PET-OMAD-S (machine-learned potential) gives GaTlSeTe [P4mm] (under 4 GPa) a cell volume per atom of 22.8 Å³ per atom.
PET-OMat-S (machine-learned potential) gives SnPb₃S₄ [P4/mmm] (under biaxial strain of +2.4% in the (110) plane) a cell volume per atom of 27.7 Å³ per atom.
LDA predicts that Cu₃Co₃La₂ [Pmmm] (under biaxial strain of +1.2% in the (001) plane) has an elastic strain energy of 1.243 meV atom⁻¹.
PET-OMat-S+D3(BJ) (machine-learned potential) gives InGa3As4 [Cm] (-0.8% biaxial strain in the (100) plane) an elastic strain energy of 1.431 meV atom⁻¹ and an average in-plane stress (tensile positive) of -1.194 GPa.
r2SCAN gives cubic tungstia (under uniaxial strain of -4.5% in the [001] direction) an elastic strain energy of 67.20 meV atom⁻¹ and a uniaxial tensile stress (negative in compression) of -37.28 GPa.
PBE+U predicts that Pb3Co2Ge4O14 [P1] has a largest single-site spin moment (m_max) of 2.980 μ_B.
PBEsol+D3 gives ordered GaTe₀.₅Se₀.₅ [R3m] (under 3 GPa) (remark: without LO-TO splitting) a top zone-centre optical mode of 315 cm⁻¹.
HSE03 predicts that a freestanding sheet of Cr₄S₃OBr₄ (biaxial strain ε∥ = +2%) has a largest single-site spin moment (m_max) of 3.113 μ_B.
GW (G0W0@PBE) gives ordered Ga₀.₅Al₀.₅N [P3m1] (under biaxial strain of -2% in the (0001) plane) a theoretical bandgap of 4.38 eV.
SevenNet-l3i5+D3(BJ) (machine-learned potential) gives Ti2Si3C5 [R3m] (+0.8% uniaxial strain along [1-100]) a cell volume per atom of 11.2 Å³ per atom.
GW (G0W0@PBEsol) gives Al3InP4 [P-43m] (+1% biaxial strain in the (001) plane, other dimensions held) a theoretical minimum direct energy gap of 2.218 eV.
LDA gives B2 GaNi (remark: without LO-TO splitting) a top zone-centre optical mode of 214 cm⁻¹.
AM05 predicts that CsCl-type cobalt monoaluminide (under biaxial strain of +1% in the (110) plane) (remark: without LO-TO splitting) has a top zone-centre optical mode of 348 cm⁻¹.
SevenNet-0 (machine-learned potential) gives Hf2ZrTiSe8 [I-42m] an E_f of -1.11 eV atom⁻¹.
MACE-MPA-0 (machine-learned potential) gives PbAg₂AsI [P3m1] an elastic constant C44 of 7.93 GPa, a ν_VRH of 0.356, a longitudinal wave speed cL in a polycrystal of 2.440 km/s, a polycrystalline transverse sound velocity of 1.153 km/s and a ΘD (elastic) of 125.1 K.
Measurements on unstrained MnTe (NiAs type, P63/mmc) find a band gap of 1.27 eV. PBE gives manganese monotelluride [P6₃/mmc] (+2.4% (0001) biaxial strain, out-of-plane dimension fixed) a theoretical bandgap of 0.00 eV.
PET-MAD-S 1.6 (machine-learned potential) gives PtTi₃S₈ [R3̄m] an arithmetic mean of the Voigt and Reuss shear moduli of 29.56 GPa, a Hill-averaged Young's modulus of 74.11 GPa, an elastic constant C11 of 103.8 GPa, an elastic constant C12 of 27.91 GPa, an elastic constant C13 of 23.24 GPa and an elastic constant C33 of 95.68 GPa.
In experiments on Se (phase not stated), the bulk modulus is 9.1 GPa (measurement temperature between 1 and 300 K). PBEsol gives elemental selenium [Pmma] a bulk modulus of 50 GPa.
As measured, unstrained KHF2 (I4/mcm) has a volume of 13.68 Å³/atom (diffraction). PBE gives α-KHF2 [I4/mcm] (+1.5% uniaxial strain along [100]) a cell volume per atom of 14.3 Å³ per atom.
RPBE gives In₄Cu [I4/mmm] (under uniaxial strain of -1.5% in the [100] direction) a DOS within ~0.2 eV of EF of 0.405 states/eV per atom.
PBE gives scandium orthoniobate [Cmmm] a length of lattice vector a of 6.703 Å, a lattice constant b of 6.919 Å, a c of 3.134 Å, a density of 4.612 g/cm^3, an average nearest-neighbor distance ⟨dNN⟩ of 2.009 Å and a shortest O–neighbor distance in the first coordination shell of 1.967 Å.
PBEsol gives ordered Cd₀.₅Hg₀.₅S₀.₅Te₀.₅ [P4/mmm] a lowest zone-center optical phonon frequency (negative if imaginary) of -41.73 cm⁻¹.
PET-OMat-S (machine-learned potential) gives Ge₂Bi₂Te₅ [Cm] (under biaxial strain of +1% in the (100) plane) a cell volume per atom of 34.7 Å³ per atom.
SevenNet-0 (machine-learned potential) predicts that NiCoMo₂P₂ [P6̄2m] has a lowest zone-center optical phonon frequency (negative if imaginary) of -68.48 cm⁻¹.
PBE predicts that Tl-1201 (TlCuBa₂O₅) (+3% (001) biaxial strain, out-of-plane dimension fixed) has an average in-plane stress (tensile positive) of 5.113 GPa.
r2SCAN gives PtAg3 [Pm-3m] (+2.25% biaxial strain in the (001) plane) a cell volume per atom of 16.8 Å³ per atom.
PBEsol+D3 gives a freestanding sheet of antimony oxysulfide (+4.8% in-plane uniaxial strain perpendicular to the shortest lattice vector) an elastic strain energy of 7.264 meV atom⁻¹ and a uniaxial stress (tension positive) of 1.099 N/m.
When ZnLa (Pm-3m) is measured, the volume is 26.37 Å³/atom (diffraction). MACE-MPA-0 (machine-learned potential) gives ZnLa [Pm3̄m] a cell volume per atom of 26.7 Å³ per atom.
optB88-vdW gives AuInTe [P6₃/mmc] a lowest zone-center optical phonon frequency (negative if imaginary) of -44.29 cm⁻¹.
SevenNet-l3i5+D3(BJ) (machine-learned potential) gives Pb2BrI3 [P3m1] an elastic constant C44 of 4.62 GPa and a ν_VRH of 0.315.
r2SCAN predicts that TaOSe [Pmn21] has a DOS within ~0.2 eV of EF of 0.500 states/eV per atom.
In the lab, GeO2 (phase not stated) shows a formation enthalpy of -538 kJ/mol (298 K). LDA predicts that β-quartz germanium(IV) oxide has an E_f of -1.80 eV atom⁻¹.